Calculations on cubic perovskite CsCaF3 with DFT-PBEsol yield a lattice constant a of 4.497 Å. As measured, it has a = 4.526 Å. Calculations on Pb substituting for Na in NaMnO2 [P2/c] (1 in 8) with DFT-PBE yield a lattice constant a of 2.903 Å, a unit-cell parameter b of 6.479 Å, a unit-cell parameter c of 5.727 Å, an average bond length at the dopant site (6 nearest neighbors) of 2.502 Å and a relative change in mean atomic volume of 4.385 %. Calculations on KNi2Se2 [I4/mmm] with DFT-PBEsol yield a lattice constant a of 3.879 Å, a unit-cell parameter c of 12.79 Å, a density of 5.426 g/cm3, an average nearest-neighbor distance of 2.542 Å and a shortest interatomic distance of 2.346 Å. Experiment gives it a = 3.893, c = 13.316 Å (ThCr2Si2-type tetragonal, 15 K, neutron powder diffraction). With DFT-PBE, we obtain for the point defect As(Ge) (next to 2 Ni, 3 Pd and 1 Pt) in PtPd2NiGe4 [Pm] (12.5% As) a lattice constant a of 5.701 Å, a unit-cell parameter b of 3.640 Å, a unit-cell parameter c of 6.205 Å, an average bond length at the dopant site (6 nearest neighbors) of 2.568 Å and a relative change in mean atomic volume of 0.786 %. With DFT-r2SCAN, we obtain for the point defect F(O) (site 6 of 6) in MgSnGeO5 [Amm2] (1 in 30) a lattice constant a of 10.06 Å, a unit-cell parameter b of 3.820 Å, a unit-cell parameter c of 9.990 Å, an average bond length at the dopant site (3 nearest neighbors) of 2.171 Å and a relative change in mean atomic volume of 1.720 %. With DFT-PBEsol, we obtain for Mg2SnSiN4 [Ama2] a lattice constant a of 6.664 Å, a unit-cell parameter b of 6.683 Å and a unit-cell parameter c of 8.788 Å. Calculations on Ta3SnS6 [P63/mcm] with DFT-PBEsol yield a lattice constant a of 5.729 Å and a unit-cell parameter c of 14.49 Å. With DFT-PBEsol, we obtain for F substituting for O (6-fold site) in hexagonal La2O3 [P-3m1] (under -1% of biaxial strain in the (0001) plane, 11.1% F) a lattice constant a of 3.866 Å, a unit-cell parameter c of 6.145 Å, an average bond length at the dopant site (6 nearest neighbors) of 2.813 Å and a relative change in mean atomic volume of 0.222 %. Calculations on Be3CS [P3m1] (under -1.2% of biaxial strain in the (0001) plane (on the ordered crystal's own axes)) with PBE+D3(BJ) yield a lattice constant a of 3.085 Å and a unit-cell parameter c of 5.973 Å. With DFT-PBEsol, we obtain for Mn [Fm-3m] (remark: doubtful) a lattice constant a of 3.461 Å, a density of 8.804 g/cm3, an average nearest-neighbor distance of 2.447 Å and an average distance d_avg from Mn to the 12 nearest atoms of 2.447 Å. As measured, Mn (alpha, I-43m) has a density of 7.44 g/cm³ (293 K). Calculations on Nb2S5 [Pmmn] with r2SCAN+D3(BJ) yield a lattice constant a of 4.554 Å, a unit-cell parameter b of 14.50 Å, a unit-cell parameter c of 5.868 Å, a density of 2.966 g/cm3, an average nearest-neighbor distance of 2.256 Å and a mean interlayer distance of 5.868 Å. Calculations on the point defect Sn(In) in InGaAsSb [P3m1] (11.1% Sn) with DFT-PBE yield a lattice constant a of 4.400 Å, a unit-cell parameter c of 7.175 Å, an average bond length at the dopant site (4 nearest neighbors) of 2.761 Å and a relative change in mean atomic volume of 0.835 %. Calculations on ScB3O6 [C2] with DFT-PBE yield a lattice constant a of 6.101 Å, a unit-cell parameter b of 5.985 Å and a unit-cell parameter c of 6.533 Å. Calculations on Cl substituting for S in Pb3S2Se [I4/mmm] (1 in 10) with DFT-r2SCAN yield a lattice constant a of 4.291 Å, a unit-cell parameter c of 18.19 Å, an average bond length at the dopant site (6 nearest neighbors) of 3.178 Å and a relative change in mean atomic volume of 1.071 %. With DFT-PBEsol, we obtain for BaNCSCl [P21/m] a lattice constant a of 5.808 Å, a unit-cell parameter b of 4.569 Å and a unit-cell parameter c of 8.576 Å. In experiments on it, a = 5.886, b = 4.658, c = 8.644 Å (single crystal, single-crystal X-ray diffraction, on the paper's own axes). Calculations on Ge2Si4C [Cm] with DFT (LDA) yield a lattice constant a of 12.13 Å, a unit-cell parameter b of 3.631 Å, a unit-cell parameter c of 10.91 Å and a conventional unit cell angle β of 95.45 deg.